Computed values

[r2SCAN] Hf4C3N (Pm-3m): V/N = 12 A^3/atom
[r2SCAN] YCu3Se3 (R-3): shear modulus G = 27 GPa, modulus of elasticity = 71 GPa
[r2SCAN] Ta2MnAl3 (R-3m), (11-20) face: γ_surf = 2.2 J/m2
[r2SCAN] SrRh4Si3 (P4/mmm): magnetization M = 0.0 μB per atom
[Meep, on r²SCAN] AgAuCd2 (Fm-3m): wire grid polarizer contrast ratio at 248 nm = 8.2 dB, wire-grid polarizer transmittance at 248 nm = 33 %
[PBEsol] normal spinel magnesium aluminate, temperature: 300: κL along the c axis at 300 K from the phonon BTE with PBEsol = 33.25 W m⁻¹ K⁻¹ [observed: thermal conductivity = 19 W/(m K) (295 K)]
[r2SCAN] dolerophanite (copper oxysulfate): largest site-resolved magnetic moment = 0.65 Bohr magnetons, Js = 0.00 T, E(lowest non-FM order) − E(FM) = -12 meV per magnetic atom [observed: ordered moment = 0.86 μB (monoclinic dolerophanite, for Cu, 1.5 K, neutron powder diffraction); CuS0.5O2.5 (alloy, C2/m): saturation moment per atom = 0.0575 μB (along b, 1.5 K, neutron diffraction)]
[r²SCAN+U] Ca3Fe2Hf2SiO12 (I41/acd): largest site-resolved magnetic moment = 3.78 Bohr magnetons, Js = 0.00 T, E(lowest non-FM order) − E(FM) = -14 meV per magnetic atom